Simulation summary

When Fe3Pt4Ni5 (space group No. 47) is calculated with PBEsol, the a-axis lattice constant is 3.629 Å, the b-axis length is 3.695 Å, the c-axis lattice parameter is 11.05 Å, the density ρ is 13.91 g/cc, the average nearest-neighbor distance is 2.554 Å and the minimum first-shell distance around Pt is 2.544 Å.
When GaAl2N3 (space group No. 156) is calculated with PBE, the a-axis lattice constant is 3.148 Å, the c-axis lattice parameter is 7.712 Å, the density ρ is 4.158 g/cc and the average nearest-neighbor distance is 1.913 Å.
When FePtPdNi (space group No. 47) (-2.4% biaxial strain parallel to (001)) is calculated with PBE, the a-axis lattice constant is 3.585 Å, the b-axis length is 3.751 Å, the c-axis lattice parameter is 3.971 Å, the density ρ is 12.94 g/cc, the average nearest-neighbor distance is 2.594 Å and the minimum first-shell distance around Pd is 2.594 Å.
When TiNb5CN5 (space group P3m1) (at 8 GPa) is calculated with r²SCAN, the a-axis lattice constant is 3.084 Å, the c-axis lattice parameter is 15.14 Å, the density ρ is 7.915 g/cc and the average nearest-neighbor distance is 2.158 Å.
When TaW2 (space group Fmmm) (-1% uniaxial strain along [100]) is calculated with PBEsol, the a-axis lattice constant is 3.153 Å, the b-axis length is 4.549 Å, the c-axis lattice parameter is 13.54 Å, the density ρ is 18.77 g/cc, the average nearest-neighbor distance is 2.724 Å and the minimum first-shell distance around Ta is 2.767 Å.
We ran PBEsol on Sc2In2AlN5 (space group No. 160) (uniaxial strain ε = -2.25% along [0001]) and found that its a-axis lattice constant is 3.178 Å, its c-axis lattice parameter is 37.80 Å, its density ρ is 6.275 g/cc, its average nearest-neighbor distance is 2.205 Å, its minimum first-shell distance around In is 2.270 Å and its largest In–ligand distance in the first coordination shell is 2.308 Å.
When Pb7S4Se3 (space group No. 166) is calculated with PBEsol, the a-axis lattice constant is 4.230 Å, the c-axis lattice parameter is 72.52 Å, the density ρ is 8.050 g/cc, the average nearest-neighbor distance is 2.979 Å, the minimum first-shell distance around S is 2.956 Å and the largest S–ligand distance in the first coordination shell is 2.960 Å.
We ran PBE+U on LiSrNiF6 (space group No. 163) and found that its a-axis lattice constant is 5.225 Å and its c-axis lattice parameter is 10.44 Å. In the lab, it shows a = 5.124, c = 10.341 Å (LiCaAlF6 type).
When Ga3AlN2P2 (space group P3m1) (-1% biaxial strain in the (11-20) plane) is calculated with PBEsol, the a-axis lattice constant is 3.483 Å, the c-axis lattice parameter is 11.54 Å, the density ρ is 4.427 g/cc, the average nearest-neighbor distance is 2.036 Å, the minimum first-shell distance around P is 2.245 Å and the largest P–ligand distance in the first coordination shell is 2.330 Å.
When ordered WSe0.25Te1.75 (space group No. 6) (-3% biaxial strain parallel to (001)) is calculated with PBE+D3(BJ), the a-axis lattice constant is 6.012 Å, the b-axis length is 3.357 Å, the c-axis lattice parameter is 14.00 Å, the density ρ is 10.04 g/cc, the average nearest-neighbor distance is 2.702 Å and the minimum first-shell distance around Se is 2.613 Å.
When YInGa2O6 (space group No. 164) (+1.5% biaxial strain parallel to (0001)) is calculated with PBEsol, the a-axis lattice constant is 3.466 Å, the c-axis lattice parameter is 11.62 Å, the density ρ is 6.033 g/cc, the average nearest-neighbor distance is 1.990 Å, the minimum first-shell distance around Ga is 1.897 Å and the largest Ga–ligand distance in the first coordination shell is 2.001 Å.
When GaAlNP (space group P3m1) is calculated with r²SCAN, the a-axis lattice constant is 3.513 Å, the c-axis lattice parameter is 5.800 Å, the density ρ is 3.795 g/cc and the average nearest-neighbor distance is 2.034 Å.
When t-hafnium dioxide (external pressure of 7.5 GPa) is calculated with PBE, the a-axis lattice constant is 3.554 Å, the c-axis lattice parameter is 5.129 Å, the density ρ is 10.79 g/cc, the average nearest-neighbor distance is 2.061 Å, the minimum first-shell distance around O is 2.061 Å and the largest O–ligand distance in the first coordination shell is 2.061 Å. Experimentally, HfO2 (phase not stated) at ambient pressure has a density of 10.108 g/cm³ (X-ray diffraction).
We ran PBEsol on Ga5AlN6 (space group No. 156) (uniaxial strain ε = -0.5% along [11-20]) and found that its a-axis lattice constant is 3.170 Å, its c-axis lattice parameter is 15.48 Å, its density ρ is 5.687 g/cc, its average nearest-neighbor distance is 1.928 Å, its minimum first-shell distance around N is 1.895 Å and its largest N–ligand distance in the first coordination shell is 1.958 Å.
We ran PBEsol on Mn2FeNi9 (space group No. 65) (+2% biaxial strain parallel to (001)) and found that its a-axis lattice constant is 5.047 Å, its b-axis length is 15.15 Å, its c-axis lattice parameter is 3.427 Å, its density ρ is 8.794 g/cc, its average nearest-neighbor distance is 2.465 Å and its minimum first-shell distance around Ni is 2.459 Å.
We ran PBE on CrNiAl (space group No. 38) and found that its a-axis lattice constant is 7.864 Å, its b-axis length is 4.935 Å and its c-axis lattice parameter is 8.144 Å.
When LaYN2 (space group No. 123) is calculated with PBEsol, the a-axis lattice constant is 3.584 Å, the c-axis lattice parameter is 5.071 Å, the density ρ is 6.520 g/cc and the average nearest-neighbor distance is 2.534 Å.
We ran PBE on IrMn (space group No. 123) (remark: not the ground state) and found that its a-axis lattice constant is 2.659 Å, its c-axis lattice parameter is 3.659 Å, its density ρ is 15.86 g/cc and its average nearest-neighbor distance is 2.624 Å. When IrMn (P4/mmm) is measured, a = 2.726, c = 3.643 Å (diffraction).
When W3Re (space group No. 10) (+2% biaxial strain parallel to (001)) is calculated with PBEsol, the a-axis lattice constant is 2.774 Å, the b-axis length is 4.524 Å, the c-axis lattice parameter is 5.111 Å, the density ρ is 19.41 g/cc, the average nearest-neighbor distance is 2.677 Å and the minimum first-shell distance around W is 2.673 Å.
We ran PBE on TiGeO4 (space group No. 65) and found that its a-axis lattice constant is 6.478 Å, its b-axis length is 6.505 Å, its c-axis lattice parameter is 2.920 Å, its density ρ is 4.980 g/cc and its average nearest-neighbor distance is 1.930 Å.
When AlGa3O6 (space group Cm) (-0.75% biaxial strain in the (001) plane) is calculated with PBEsol, the a-axis lattice constant is 12.06 Å, the b-axis length is 2.984 Å, the c-axis lattice parameter is 5.800 Å, the density ρ is 5.445 g/cc, the average nearest-neighbor distance is 1.853 Å and the minimum first-shell distance around O is 1.832 Å.
When Pb2Si6C7Ge (space group No. 156) (-1.2% biaxial strain parallel to (0001)) is calculated with rev-vdW-DF2, the a-axis lattice constant is 3.180 Å, the c-axis lattice parameter is 24.76 Å, the density ρ is 5.664 g/cc, the average nearest-neighbor distance is 1.984 Å, the minimum first-shell distance around C is 1.843 Å and the largest C–ligand distance in the first coordination shell is 2.324 Å.
We ran PBE on ordered TiSe0.5S0.5 (space group No. 44) (+1.5% biaxial strain parallel to (100)) and found that its a-axis lattice constant is 3.310 Å, its b-axis length is 6.726 Å, its c-axis lattice parameter is 5.884 Å, its density ρ is 5.243 g/cc, its average nearest-neighbor distance is 2.542 Å and its minimum first-shell distance around Ti is 2.534 Å.
When CoPdSi2 (space group No. 4) (+2% biaxial strain parallel to (001)) is calculated with PBEsol, the a-axis lattice constant is 4.682 Å, the b-axis length is 4.704 Å, the c-axis lattice parameter is 4.499 Å, the density ρ is 7.428 g/cc, the average nearest-neighbor distance is 2.379 Å and the minimum first-shell distance around Co is 2.357 Å.